Simulation summary

Within evGW@r2SCAN, In$_2$HfSiO$_7$ [Cm] (+1.6% uniaxial strain along [001], other dimensions held) is found to have a theoretical band gap of 5.4 eV.
Sr$_2$YO$_3$ [P$\bar{3}$m1] (P3m1 order with 33% unlike pairs) was studied in DFT-r2SCAN, where its theoretical band gap equals 0.0 eV.
Within DFT-HSE06, V$_5$Ru$_3$ [P4/mmm] (+2.25% biaxial strain in the (001) plane, other dimensions held) is found to have a theoretical band gap of 0.0 eV.
Within TM, V$_4$GaGeC$_2$ [P$\bar{6}$m2] is found to have a theoretical band gap of 0.0 eV.
CF$_4$ phase II was studied in r2SCAN0, where its theoretical band gap equals 13.2 eV.
Li$_2$AgAsI$_6$ [R$\bar{3}$] was studied in PBE0, where its theoretical band gap equals 3.1 eV.
Ba$_5$Bi$_2$OTe [P4/mmm] was studied in PBEsol+D3(BJ), where its theoretical band gap equals 0.4 eV.
Within DFT-PBEsol, In3Ga4P3Sb4 [R3m] (+1.5% uniaxial strain along [0001]) is found to have a theoretical band gap of 0.0 eV.
TlCuTiTe$_3$ [P2$_1$/m] was studied in DFT-HSE06, where its theoretical band gap equals 0.6 eV.
HfZnGa [P63/mmc] (on the lattice of TiZnGa) was studied in DFT-HSE06, where its theoretical band gap equals 0.0 eV.
Within revPBE0, CaMnF$_6$ [P312] is found to have a theoretical band gap of 6.1 eV.
Within DFT-PBEsol, CoRhCl6 [R-3] is found to have a theoretical band gap of 0.0 eV.
Within revTPSS, ScZrBi [I4/mmm] (-4.5% biaxial strain in the (110) plane, other dimensions held) is found to have a theoretical band gap of 0.0 eV.
Within DFT-HSE06, Zn$_4$P$_6$N$_{12}$S [I$\bar{4}$3m] (-4.5% uniaxial strain along [111], other dimensions held) is found to have a theoretical band gap of 6.0 eV.
RuPt$_6$Ag$_3$ [P3m1] (on the lattice of RuCo6Ag3) was studied in DFT-PBEsol, where its theoretical band gap equals 0.0 eV.
C$_{12}$H$_{10}$Cl$_2$HgN$_2$O$_4$ [P$\bar{1}$] (-4.5% biaxial strain in the (001) plane) was studied in r2SCANh, where its theoretical band gap equals 3.5 eV.
Within DFT-PBEsol, Nb$_4$AlGa [Cmmm] is found to have a theoretical band gap of 0.0 eV.
Within DFT-HSE06, CdCo3O4 [R-3m] (remark: doubtful) is found to have a theoretical band gap of 2.2 eV.
C$_3$H$_5$ClN$_2$S [P2$_1$/c] was studied in HSE06+D3, where its theoretical band gap equals 5.4 eV.
In experiments on unstrained YCuO2 (phase not stated), the optical gap is 3.5 eV. Within DFT-HSE06, 2H-YCuO$_2$ (-1.2% biaxial strain in the (10-10) plane) is found to have a theoretical band gap of 3.9 eV.
Within r2SCANh, Ba$_6$SnO$_8$ [Fm$\bar{3}$m] is found to have a theoretical band gap of 2.6 eV.
TlF [Cmcm] was studied in M05-2X, where its theoretical band gap equals 5.1 eV.
NbSn$_2$Se$_2$S$_4$ [C2/m] (+1.5% biaxial strain in the (001) plane, other dimensions held) was studied in HSEsol, where its theoretical band gap equals 0.0 eV.
Mo$_3$Nb$_7$ [C2/m] (on the lattice of Ta3Nb7) was studied in HISS, where its theoretical band gap equals 0.0 eV.
In experiments on unstrained SnS (orthorhombic, Pnma), the band gap is 1.07 eV (ceramic). Within vdW-DF3-opt1, SnS [Imm2] (+1% uniaxial strain along [001]) is found to have a theoretical band gap of 0.0 eV.
Hf2SnGeO8 [Cmmm] (on the lattice of Hf2TiGeO8) was studied in r2SCAN+rVV10, where its theoretical band gap equals 2.9 eV.
ZrTaSTe$_3$ [P3m1] (+3% biaxial strain in the (0001) plane) was studied in r2SCAN+D3(BJ), where its theoretical band gap equals 0.0 eV.
AgSi2Sb2As [Cc] (on the lattice of AgSi2Bi2As) was studied in DFT-HSE06, where its theoretical band gap equals 0.0 eV.
Within PBEsol+DMFT, Mn$_2$InGa [P4/mmm] is found to have a theoretical band gap of 0.0 eV.
Experimentally, unstrained Li3VO4 (Pmn21) has an optical gap of 3.87 eV (single crystal, UV-visible transmission edge). Within DFT-HSE06, Li$_3$VO$_4$ [P2/c] (-3% uniaxial strain along [010]) is found to have a theoretical band gap of 3.7 eV.
CsNbS$_3$ [Amm2] was studied in DFT-PBEsol, where its theoretical band gap equals 0.9 eV.
InScN2 [P-3m1] was studied in DFT-HSE06, where its theoretical band gap equals 2.1 eV.